Computed values

[PBEsol+D3] Zn2Si2P3Bi (C2) (remark: doubtful): me* = 0.23 m0
[PET-MAD-S 1.6 (machine-learned potential)] tetragonal VZnGa2 (I-4m2), -1.2% uniaxial deformation along [001]: strain energy = 1.249 meV/atom, axial stress under uniaxial loading (tensile positive) = -2.468 GPa
[PET-OMat-S (machine-learned potential)] PbGeAs2 (P-4m2) (remark: without LO-TO splitting): ω_max(Γ) = 227 1/cm
[r2SCAN meta-GGA] GaIn4AsSb4 (R3m), +1.5% uniaxial strain along [0001]: mean transverse normal strain = -0.343 %
[HSE06 hybrid DFT] θ-Al2O3 (C2/m), +3.6% uniaxial strain along [100]: a-axis length = 12.23 Å, unit cell dimension b = 2.883 Å, unit-cell edge length c = 5.560 Å, density = 3.563 g cm⁻³, average nearest-neighbor distance = 1.786 Å, shortest O–neighbor distance in the first coordination shell = 1.753 Å [measured: Al2O3 (C2/m): a = 11.795, b = 2.91, c = 5.621 Å (powder, diffraction structure refinement, on the paper's own axes); unstrained Al2O3 (θ, C2/m): density 3600 kg/m³ (approximate value)]
[DFT (PBEsol)] hexagonal Ca2In (P-62m): ΔHf = -0.38 eV atom⁻¹
[DFT (PBEsol)] tetragonal SrNiRuSn2 (P4/nmm): mean atomic volume = 21.2 Å³ per atom
[DFT (PBEsol)] Si4Ge3Sn (Cmm2) (remark: doubtful): k (589 nm) = 1.151